First-principles data

DFT-PBE gives a sheet of NbSSe a N(E) within ~0.2 eV of EF of 0.935 states/eV per atom and a mean 2D Young's modulus of 84.37 N/m.

DFT-PBEsol gives GaAlO3 (space group Cm) a hole effective mass (harmonic mean over directions) of 3.735 m_0.

DFT-PBE gives chalcopyrite MgSiN2 (-0.75% uniaxial strain along [110]) an energy difference ΔE with respect to the unstrained lattice of 0.389 meV per atom and a uniaxial tensile stress (negative in compression) of -1.493 GPa.

DFT-PBE gives GeSi4C4Sn (space group P3m1) an E_f of 0.30 eV atom⁻¹.

PET-MAD-S 1.6 (machine-learned potential) gives In2GaAsSb2 (space group P3m1) a V/N of 30.8 Å3/atom.

DFT-PBE predicts that Na2NiO2 (space group I4/mmm) (remark: not the ground state; doubtful: it includes the strain energy of another functional's geometry) has an E_f of -1.16 eV atom⁻¹.

DFT-PBE gives B20 RuSi (remark: without LO-TO splitting) an ω_max(Γ) of 434 cm⁻¹.

DFT (r2SCAN) gives SnWO5 (space group Cm) (at 5 GPa) a calculated band gap Eg of 2.50 eV.

When unstrained Si3N4 (β (hP14), P63/m) is measured, a = 7.608, c = 2.911 Å. When unstrained Si3N4 (β, P63/m) is measured, the density is 3200 kg/m³, or 3.2 g/cm³. DFT-PBEsol predicts that beta-Si3N4 (space group P6_3/m) (-1.5% biaxial strain in the (10-10) plane) has a lattice constant c of 2.867 angstrom, a density ρ of 3.238 g/cc, a mean nearest-neighbour distance of 1.725 angstrom, a minimum first-shell coordination distance d_min of Si of 1.723 angstrom, a maximum first-shell bond length around silicon of 1.740 angstrom and a strain along the (10-10) plane normal of 1.112 %.

DFT-PBE predicts that a sheet of SnGeSe2 (+1% biaxial strain in its plane) has a calculated lowest direct band-gap energy E_dir of 1.041 eV.

DFT-PBE gives NiPt (space group P2) (-0.8% uniaxial strain along [001]) a lattice parameter a of 4.579 angstrom, a lattice parameter b of 5.393 angstrom, a lattice constant c of 4.593 angstrom, a density ρ of 15.67 g/cc, a mean nearest-neighbour distance of 2.626 angstrom and a minimum first-shell coordination distance d_min of Ni of 2.615 angstrom.

PET-OMAD-S (machine-learned potential) gives BiSbSe3 (space group Cm) (remark: doubtful: it includes the strain energy of another functional's geometry) an E_f of -0.27 eV atom⁻¹.

r2SCAN+rVV10 gives Ru4Ir (space group P-3m1) a V/N of 13.6 Å3/atom.

vdW-DF gives a sheet of MoVS4 (+2% uniaxial strain in its plane, at right angles to a shortest lattice vector, other dimensions held) a work function Φ of 6.15 eV.

In experiments on unstrained In3PAs2 (alloy, F-43m), the band gap is 0.7 eV (0 K, transmission edge and photoluminescence). DFT-PBE predicts that In3PAs2 (space group P3m1) (-1.5% biaxial strain in the (0001) plane) has a calculated band gap Eg of 0.00 eV.

PBEsol+D3(BJ) gives LaSO (space group Cmce) (+1.5% uniaxial strain along [100], other dimensions held) (remark: doubtful) a hole effective mass (harmonic mean over directions) of 0.841 m_0.